Calculated properties

We ran revTPSS on tetragonal Cu17 P9 Zn1 [I-4m2, No. 119] and found that its mean atomic volume is 13.3 A^3/atom.
When hexagonal Fe4 Hf1 Sc1 [P63mc, No. 186] is calculated with r²SCAN, the mean atomic volume is 14.6 A^3/atom.
When trigonal Bi2 Pb1 Te7 [P-3m1, No. 164] is calculated with r2SCAN+rVV10, the mean atomic volume is 34.6 A^3/atom.
We ran r²SCAN on Fe3Rh [P4/nmm] and found that its mean atomic volume is 12.5 A^3/atom.
When trigonal C1 Zr3 [P-3m1, No. 164] is calculated with r2SCAN+rVV10, the mean atomic volume is 18.9 A^3/atom.
We ran r²SCAN on cubic Al6 S13 Zn4 [I-43m, No. 217] and found that its mean atomic volume is 23.0 A^3/atom.
We ran r²SCAN on hexagonal Co9 Fe3 Nb2 P7 [P-6, No. 174] and found that its mean atomic volume is 11.2 A^3/atom.
When Ag2HgSnSe2S2 [C2] is calculated with r2SCAN+rVV10, the mean atomic volume is 25.7 A^3/atom.
We ran GGA-PBEsol on trigonal Cs1 N3 O6 Ti6 [P-31m, No. 162] and found that its mean atomic volume is 13.5 A^3/atom.
We ran r²SCAN on tetragonal Ba2 O6 Os1 [I4/m, No. 87] (spin polarization neglected) and found that its mean atomic volume is 15.6 A^3/atom.
We ran GGA-PBEsol on tetragonal As2 Cs1 Cu1 Ni12 Zn9 [P4/mmm, No. 123] and found that its mean atomic volume is 13.3 A^3/atom.
When B19 WIr is calculated with r²SCAN, the mean atomic volume is 14.9 A^3/atom. Experiment gives WIr (Pmma) a volume of 14.78 Å³/atom (diffraction).
When c-trizirconium tetranitride is calculated with r²SCAN, the mean atomic volume is 11.1 A^3/atom. In experiments on Zr3N4 (I-43d), the volume is 10.94 Å³/atom (diffraction).
We ran r2SCAN+rVV10 on Nb3SiSe6 [Pnma] and found that its mean atomic volume is 21.7 A^3/atom.
When triclinic Co1 Na1 O4 Ti1 [P-1, No. 2] is calculated with r²SCAN, the mean atomic volume is 11.4 A^3/atom.
We ran HSE on rhombohedral Al1 Ca1 N3 Sn1 [R3m, No. 160] and found that its mean atomic volume is 12.2 A^3/atom.
When tetragonal Ir2 Li1 Si2 [I4/mmm, No. 139] is calculated with r²SCAN, the mean atomic volume is 15.6 A^3/atom.
We ran r2SCAN+rVV10 on monoclinic Br5 Ca1 S3 Sb3 [Pm, No. 6] and found that its mean atomic volume is 27.5 A^3/atom.
When orthorhombic dirubidium tetrathiomolybdate [Pnma, No. 62] is calculated with r2SCAN+rVV10, the mean atomic volume is 29.5 A^3/atom. Measurements on it find a volume of 30.18 Å³/atom (293 K, diffraction).
We ran r2SCAN+rVV10 on Na2Zn2Al7P9 [P3m1] and found that its mean atomic volume is 20.0 A^3/atom.
We ran r²SCAN on B13N11 [C2/m] and found that its mean atomic volume is 9.6 A^3/atom.
When Y2Bi12SnRuO24 [R-3] is calculated with r²SCAN, the mean atomic volume is 16.8 A^3/atom.
We ran r2SCAN+rVV10 on GdBi10CrGe12Te36 [C2] and found that its mean atomic volume is 33.6 A^3/atom.
When tetragonal Cu1 Ga5 Se4 [I-4, No. 82] is calculated with r2SCAN+rVV10, the mean atomic volume is 24.4 A^3/atom.